Calculated properties

Measurements on RuGe (P213) find a = 4.847 Å (X-ray diffraction). When B20 RuGe [P213] is calculated with DFT (PBEsol), the a-axis length is 4.827 Å, the ρ_calc is 10.26 g cm⁻³, the average distance from each atom to its closest neighbor is 2.445 Å and the minimum pair distance r_min around Ru sites is 2.445 Å.